Calculated properties

formula & space group & functional & result & expt. \\
\hline
chalcopyrite AgGaS2 & I-42d & r²SCAN & band gap pressure coefficient 47.3 meV/GPa; calculated volumetric deformation potential of the energy gap -3.23 eV; calculated dE_g^dir/d ln V -3.23 eV; bulk modulus B 68.4 GPa & bulk modulus 60 GPa (give or take 8, by high-pressure x-ray diffraction) \\
NaNb$_3$Te$_4$O$_{16}$ & P2$_1$/m & r²SCAN & occupation n_2p per O atom 4.9; barycentre of the filled part of the O 2p band referenced to the valence band edge E$_v$ -2.82 eV & - \\